compound; symmetry; functional; remark; theoretical band-gap energy [eV]; observed
chalcopyrite CuFeS₂; -; HSE06; -; 1.6; band gap = 0.53 eV
BiTeI; R-3m, rhombohedral; rev-vdW-DF2; -; 0.7; BiTeI (trigonal layered ambient-pressure phase, P3m1): band gap = 0.38 eV
Li2NpS3; Cmmm; r2SCAN; -; 0.8; -
Ti₂Ir₂ZnSn₂; R3m, rhombohedral; r2SCAN; -; 0.8; -
InOCl2; C2/m; rev-vdW-DF2; -; 1.7; -
Li₂MgSnS₄; I-4, tetragonal; an optimally tuned hybrid with spin-orbit coupling; -; 4.5; -
LaOI; P4/nmm, tetragonal; HSE06; -; 4.6; band gap = 4.82 eV (powder, diffuse reflectance)
dolomite-type BaTi(BO3)2; R-3; HSE06; -; 4.2; -
Rb₃Ta(O₂)₄; I-42m, tetragonal; DD-r2SCANH with spin-orbit coupling; -; 7.9; -
Nd3HfAs5; P63/mcm; r2SCAN+rVV10; 4f levels left out; 0.0; -
BaGa₂O₄; I-4, tetragonal; r2SCAN; -; 3.9; -
Li₃NbS₄; P-43m, cubic; r2SCAN+D3; -; 3.1; -